Simulation summary

B2 FeCo [Pm-3m] by PBEsol → theoretical density 8.584 g/cm^3, mean nearest-neighbour distance 2.434 Å, length of lattice vector a 2.811 Å, avg. NN distance at the Co site (12 neighbors) 2.560 Å; vs experiment: density = 8.2 g/cm³ (wairauite), a = 2.855 Å (CsCl type (B2))
S5Se3Sn4, sheet, isotropic in-plane strain of +1.2% by PBEsol (remark: doubtful) → valence band maximum below the vacuum level 6.22 eV
Cr3GaP [No. 113] by PBEsol → mean atomic volume 13.3 A^3/atom
cubic perovskite O3SrTi, uniaxial [110] strain of +2% by rigid-ion Morse (force field) (remark: without LO-TO splitting) → top zone-centre optical mode 693 1/cm; vs experiment: unstrained O3SrTi (cubic perovskite, Pm-3m): highest zone-centre phonon = 546 cm⁻¹ (earlier experimental reports)
GeGa2Te4 [I-4m2] by r²SCAN → DOS within ~0.2 eV of EF 0.532 states/eV per atom
h-BN [No. 194], -3% strain along the [1-100] axis, no transverse cell relaxation by HSE06@PBE → calculated direct band gap 4.975 eV; vs experiment: BN (hexagonal layered, P63/mmc): smallest direct gap = 6.36 eV (film, 300 K, photocurrent excitation spectroscopy)
LaPdSn [No. 216] by PBEsol (remark: without LO-TO splitting) → top zone-centre optical mode 137 1/cm
high-temperature clinopyroxene CrLiO6Si2, without spin polarization by AM05 (remark: doubtful: it includes the strain energy of another functional's geometry) → energy difference ΔE relative to the ferromagnetically initialised solution 1330 meV per Cr atom
Ge2SiSn [No. 160], uniaxial [0001] strain of +2.4% by r²SCAN → DOS within ~0.2 eV of EF 0.042 states/eV per atom
C2Mo3V [No. 7], under biaxial strain of +1% in the (001) plane by PBEsol → distance from Mo to its farthest first-shell neighbor 2.132 Å, strain component in the direction normal to (001) -0.807 %
CdCoBr4, sheet, -2% biaxial strain in its plane by PBE → CBM depth below vacuum 5.67 eV
Ba2LaRuS6 [No. 148], P = 1.5 GPa by r²SCAN (remark: doubtful: differences from other cells or methods may come from unequal k-meshes, smearings or other settings) → largest atomic spin magnetic moment 1.722 Bohr magnetons